Calculated properties

crystal, symmetry, case, functional, remark, result, experiment
TiMo₃B₄, "Pmm2, #25", constrained to the TiNb₃B₄ lattice, GAM, -, density of states within about 0.2 eV of the Fermi energy 0.426 states/eV per atom, -
LiZn₂GaMg, "I4̄m2, #119", -, r2SCAN meta-GGA, -, wavenumber of the lowest-lying optical phonon at the Brillouin zone centre (negative if imaginary) 74.65 cm⁻¹, -
CrMn₂Ga, "Fm3̄m, #225", -1.2% biaxial strain parallel to (001), r2SCAN meta-GGA, "doubtful: the run may have ended in a false, metastable or unconverged electronic or spin state", cell volume per atom 16 Å3/atom, -
Ba₃Se₂Te, "P3̄m1, #164", constrained to the Pb₃Se₂Te lattice, HSE06 hybrid DFT, -, computed min. direct gap 1.993 eV, -
KAgSe, P63/mmc, -, PET-MAD-S 1.6 (machine-learned potential), -, cell volume per atom 27 Å3/atom, KAgSe (P4/nmm): volume = 25.84 Å³/atom (diffraction)
BaY₂Si₆, "R3̄m, #166", -, r2SCAN meta-GGA, -, E_f -0.4 eV/atom, -
Ba₅TeSe₄, "Immm, #71", -, DFT (PBEsol), without LO-TO splitting, highest-frequency Γ mode without LO–TO splitting 147 cm⁻¹, -
Na₄Sn₂Se₃STe₂, "P1, #1", -, DFT (PBEsol), without LO-TO splitting, highest-frequency Γ mode without LO–TO splitting 359 cm⁻¹, -
F, "Fmmm, #69", pressurized to 2 GPa, PBEsol+D3, without LO-TO splitting, highest-frequency Γ mode without LO–TO splitting 994 cm⁻¹, -
Li₂CdGeSe₂Te₂, "Fmm2, #42", "(010) biaxial strain, ε_∥ = +2%, ε_⊥ = 0", TASK, -, computed energy gap 1.5 eV, -
VSe₂, "P6₃mc, #186", constrained to the VS₂ lattice, PBEsol+DMFT, -, long-time d-shell moment in the paramagnet (maximum over sites) 0.465 Bohr magnetons; maximum instantaneous local moment of a d shell 1.893 Bohr magnetons; quasiparticle mass enhancement 1/Z 1.487, -
CuPb₂P₃, "Imm2, #44", -, PET-OMAD-S (machine-learned potential), -, cell volume per atom 24 Å3/atom, -
LaOI, "P4/nmm, #129", -, r²SCAN+D3(BJ), -, "wavenumber of the lowest-lying optical phonon at the Brillouin zone centre (negative if imaginary) 62.88 cm⁻¹; lattice thermal conductivity at room temperature, averaged over x, y and z 6.014 W/(m K); in-plane (⊥ c) lattice thermal conductivity at room temperature 8.457 W/(m K); directionally averaged lattice thermal conductivity at room temperature without isotope scattering 6.018 W/(m K)", -
SrCaSn₄Se₆, "C2/m, #12", -, optB86b-vdW, -, computed energy gap 0.6 eV, -
V₂Cr₂Mo, "Amm2, #38", -, RPA@r²SCAN, -, "E_mix (ref. V₂Cr₃ and V₂Mo₃, both I4/mmm) 11.42 meV per atom", -
ScAl3N4, Pm, -, AM05, -, mean high-frequency relative permittivity 5.251; polarization-averaged long-wavelength refractive index 2.292, -
KAgSiF₆, "P312, #149", -, HISS, -, computed energy gap 6.4 eV, -
BeMg₂O₃, "Imm2, #44", -, r2SCAN meta-GGA, -, cell volume per atom 10 Å3/atom, -
Al₃P₂As, "Imm2, #44", -, DFT-LDA, -, longitudinal wave velocity of the polycrystalline aggregate 7.079 km/s; polycrystalline transverse sound velocity 3.945 km/s; θ_D from elastic constants 474.9 K, -
Mg₂Sc₆N, "Fm3̄m, #225", -, DFT (PBEsol), without LO-TO splitting, highest-frequency Γ mode without LO–TO splitting 415 cm⁻¹, -
Ba₂MgCu, "R3m, #160", -, DFT (PBEsol), -, density of states within about 0.2 eV of the Fermi energy 0.871 states/eV per atom; average Fermi velocity 3.697 10⁵ m/s; G_VRH 3.96 GPa; Hill-averaged Young's modulus 10.82 GPa; C11 23.10 GPa; C12 17.80 GPa, -
NbW₂C, "Cmcm, #63", -, r²SCAN+SOC, -, E_f 0.1 eV/atom, -
Pt2Si, I4/mmm, -1% uniaxial strain along [001], AM05, -, density of states within about 0.2 eV of the Fermi energy 0.263 states/eV per atom; average Fermi velocity 9.902 10⁵ m/s; energy relative to the unstrained structure 0.896 meV per atom; uniaxial stress (tension positive) -1.824 GPa, -
Al, Fm-3m, -1.2% uniaxial strain along [111], DFT (PBEsol), -, in-plane ρλ product 4.870 10⁻¹⁶ Ω m²; ρλ along the c-axis 5.152 10⁻¹⁶ Ω m²; energy relative to the unstrained structure 0.920 meV per atom; uniaxial stress (tension positive) -1.323 GPa, -